* Ni4SnSiO8 in F-43m, at 8 GPa: DFT-r2SCAN volume 9.8 Å³/atom
* KRbZrClI3Br2 in P1: DFT (LDA) (remark: doubtful) conduction-band effective mass 1.17 m₀
* Ge₃NiSe₂Te₂ in Cm: DFT-PBEsol mean bond length between the Ni site and its 6 nearest neighbours 2.589 Å
* S₃Y₂ in C2/c: DFT-PBEsol lowest ω_opt(Γ) (< 0 if imaginary) 98.24 cm⁻¹, isotropic average of the lattice thermal conductivity tensor at 300 K 4.294 W/m-K, average lattice thermal conductivity of the isotopically pure crystal at 300 K 4.306 W/m-K
* Li₂NaSb in R3m: DFT-r2SCAN (remark: doubtful) harmonic mean of the directional hole effective masses 0.351 m₀
* AgNb₆Ta in Pm3̄: DFT-PBEsol (remark: doubtful) electron-phonon resistivity at 300 K 158.9 μΩ cm
* ordered Mg₀.₇₅Zn₀.₂₅Se₀.₅Te₀.₅ in R3m: DFT-HSE06 a 4.334 Å, lattice constant c 42.49 Å, calculated density 3.974 g cm⁻³, avg. NN distance r_NN 2.615 Å
* Au₅V in P2/m, under biaxial strain of -0.75% in the (001) plane: optB88-vdW electronic density of states near the Fermi level (within about 0.4 eV) 0.646 states/eV per atom, largest atomic spin magnetic moment 2.642 μB
* O₂Ru in P4₂/mnm: SG4 computed VBM–CBM gap 0.00 eV; vs observed: band gap 0 eV (a metal, no gap)
* BaSiF6 in R-3m: DFT-PBEsol (remark: without LO-TO splitting) top zone-centre optical mode 709 cm⁻¹
* O₆V₂Zn in C2: DFT-PBEsol (remark: doubtful: a label or description may not fit the structure that was computed) average high-frequency dielectric constant 4.610
* Pb₃S₂Se₄Sn₃ in P3̄m1: rev-vdW-DF2 (remark: doubtful: it includes the strain energy of another functional's geometry) heat of formation -0.57 eV atom⁻¹
* Na₂RbS₃SbSe in Cm: DFT-r2SCAN computed VBM–CBM gap 2.44 eV
* PVZr in P6̄2m: MACE-MPA-0 (machine-learned potential) bulk modulus B 188 GPa
* Cu₃OS₃Sr in Pm: DFT-HSE06 computed VBM–CBM gap 0.00 eV
* MgZn3STe3 in Pmm2: DFT-r2SCAN calculated density 4.858 g cm⁻³, avg. NN distance r_NN 2.514 Å, a 4.272 Å, unit-cell edge length b 8.466 Å, lattice constant c 6.004 Å, average nearest-neighbor distance around Mg (CN = 4) 2.637 Å